Calculated properties

Compound & Space group & System & Functional & Remark & Result & measured \\
\hline
Nb$_{4}$AsP$_{3}$ & Cm & under biaxial strain of +0.8% in the (100) plane & DFT-PBE & - & longest distance from P to its first shell of neighbours 2.590 Å; strain normal to the (100) plane -0.739 % & - \\
LaLuTaNbO8 & P2 & - & DFT-r2SCAN & - & lattice constant a 5.178 Å; lattice constant b 5.583 Å; lattice constant c 5.371 Å; density 7.699 g/cm³; mean distance to the nearest neighbour 1.985 Å; β of the conventional cell 96.12 ° & - \\
Fe2Co6NiSi3 & I4/mmm & -1% uniaxial strain along [100] & DFT-PBEsol & - & net moment 1.00 μB/atom & - \\
YScSb$_{4}$ & Amm2 & under 1.5 GPa pressure & RPBE & - & density of states within about 0.2 eV of the Fermi level 0.535 states/eV per atom & - \\
indium(II) selenide & - & atomically thin sheet & HSE06@PBE & - & theoretical smallest direct gap 2.106 eV & - \\
Sc$_{4}$Se$_{3}$Te$_{3}$ & Pm & - & PET-OMAD-S (machine-learned potential) & - & volume 23.1 Å³/atom & - \\
HfO2 & Pca21 & +1.5% biaxial strain in the (001) plane, other dimensions held & DFT-PBEsol & - & energy relative to the unstrained cell 8.130 meV/atom; mean in-plane stress, positive in tension 7.840 GPa & - \\
MnFeGe$_{4}$ & I422 & under biaxial strain of -1% in the (100) plane & DFT-PBEsol & - & lattice constant c 4.854 Å; density 8.079 g/cm³; mean distance to the nearest neighbour 2.480 Å; shortest distance from Ge to its first shell of neighbours 2.507 Å; longest distance from Ge to its first shell of neighbours 3.133 Å; strain normal to the (100) plane 0.456 % & - \\
CoRu3Ni2Si3 & I-4m2 & - & DFT-PBEsol & - & energy of formation 0.01 eV/atom & - \\
In$_{3}$Ga$_{3}$Sb$_{2}$As$_{4}$ & Pm & - & MACE-MPA-0 (machine-learned potential) & - & lowest optical phonon at the zone centre (negative if imaginary) 36.60 cm⁻¹ & - \\
Ga$_{2}$AsSb & P3m1 & - & DFT-PBEsol & without LO-TO splitting & top optical phonon 250 cm-1 & - \\
In$_{3}$P$_{2}$As & Imm2 & - & DFT-PBEsol & without LO-TO splitting & top optical phonon 322 cm-1 & - \\
rock-salt titanium(III) nitride & - & under biaxial strain of +1% in the (110) plane & PET-MAD-S 1.6 (machine-learned potential) & - & energy relative to the unstrained cell 2.933 meV/atom; mean in-plane stress, positive in tension 4.828 GPa & - \\
ceric oxide & P4$_{2}$/mnm & - & DFT-PBE & - & bulk modulus 131 GPa & CeO2 (fluorite, Fm-3m): bulk modulus = 204 GPa (300 K) \\
L10 TiRh & - & under biaxial strain of +1.2% in the (001) plane & DFT-r2SCAN & - & density of states within about 0.2 eV of the Fermi level 1.175 states/eV per atom; mean Fermi velocity 3.662 10⁵ m/s; mean in-plane stress, positive in tension 2.012 GPa & - \\
lanthanum orthoniobate & Cmmm & - & DFT-PBE & - & mean electron mass 0.84 m_e & - \\